First-principles data

- lacunar spinel GaSe8V4 [F-43m]: B3LYP theoretical minimum direct band gap 1.29 eV [experiment: band gap 0.17 eV (cubic lacunar spinel, single crystal, 300 K, infrared reflectivity)]
- H3KO6Se2 [Pbcn]: HSE06+D3 theoretical minimum direct band gap 6.28 eV [experiment: optical gap 4.9 eV (single crystal, 298 K, approximate value, optical absorption edge)]
- InNaO2 [R-3m]: r2SCANh theoretical minimum direct band gap 3.62 eV [experiment: band gap 3.9 eV (powder)]
- orthorhombic LaScO3 [Pnma]: DFT-r2SCAN theoretical minimum direct band gap 4.50 eV [experiment: band gap 6.0 eV (onset of optical conductivity)]
- Ba2O8V2Zn [P21/c]: r2SCAN+D4 theoretical minimum direct band gap 3.93 eV
- 1T-ZrS2 [P-3m1], on the r2SCAN+rVV10 structure: DD-RSH-CAM with spin-orbit coupling theoretical minimum direct band gap 2.57 eV
- CsB3O5 [P212121]: optB88-vdW theoretical minimum direct band gap 5.53 eV [experiment: optical gap 7.42 eV (absorption edge)]
- monoclinic CaO6Sr2W, structure from r2SCAN relaxation: G0W0 from r2SCAN theoretical minimum direct band gap 5.35 eV [experiment: band gap 3.6 eV (powder, diffuse reflectance)]
- Bi2Br9Cs3 [P-3m1]: rVV10 theoretical minimum direct band gap 2.31 eV [experiment: band gap 2.59 eV (undoped)]
- orthorhombic O5V2 [Pmmn]: HSE06+D3 theoretical minimum direct band gap 3.87 eV [experiment: smallest direct gap 2.3 eV (powder, diffuse reflectance)]
- cubic double perovskite Ba2O6TaYb: PBE0 theoretical minimum direct band gap 5.80 eV
- InNd4S9Sb [P43212]: r2SCANh (remark: 4f levels left out) theoretical minimum direct band gap 3.18 eV